{"formula": "zinc-blende SiGe", "xc": "GFN1-xTB (tight binding)", "volume [Å³ per atom]": 23.1}
{"formula": "tungsten disulfide", "sg": "P63/mmc", "expt.": "volume 17.68 Å³/atom (diffraction)", "xc": "PBE+D3(BJ)", "volume [Å³ per atom]": 17.4}
{"formula": "W2GeSi3", "sg": "Amm2", "xc": "PBEsol", "volume [Å³ per atom]": 13.8}
{"formula": "ilmenite-type magnesium metastannate", "xc": "PBE", "volume [Å³ per atom]": 11.7}
{"formula": "PdNi4", "sg": "C2/m", "xc": "EAM (force field)", "volume [Å³ per atom]": 11.9}
{"formula": "La3Pb7", "sg": "Cmmm", "xc": "PET-OMat-S (machine-learned potential)", "volume [Å³ per atom]": 31.2}
{"formula": "CoPd", "sg": "P-3m1", "xc": "MEAM (force field)", "volume [Å³ per atom]": 13.0}
{"formula": "In3GaN4", "sg": "P-43m", "xc": "GFN1-xTB (tight binding)", "volume [Å³ per atom]": 16.1}
{"formula": "Ga4Se3S", "sg": "Cm", "xc": "r2SCAN+D3(BJ)", "volume [Å³ per atom]": 23.8}
{"formula": "WMoSi4", "sg": "C2/m", "xc": "PET-OMat-S (machine-learned potential)", "volume [Å³ per atom]": 13.6}
{"formula": "ZrTa2Si6", "sg": "C222", "xc": "r2SCAN", "volume [Å³ per atom]": 15.1}
{"formula": "Na4Zn2SnGeO8", "sg": "P-1", "xc": "MACE-MPA-0+D3(BJ) (machine-learned potential)", "volume [Å³ per atom]": 11.1}
{"formula": "MgZnCdO3", "sg": "Cm", "xc": "SevenNet-l3i5 (machine-learned potential)", "volume [Å³ per atom]": 13.8}
{"formula": "ilmenite-type zinc metatitanate", "xc": "rigid-ion Morse (force field)", "volume [Å³ per atom]": 10.4}
{"formula": "TiNbCN", "sg": "I-4m2", "xc": "PBEsol", "volume [Å³ per atom]": 10.2}
{"formula": "Cd5S4Se", "sg": "R3m", "xc": "r2SCAN", "volume [Å³ per atom]": 26.0}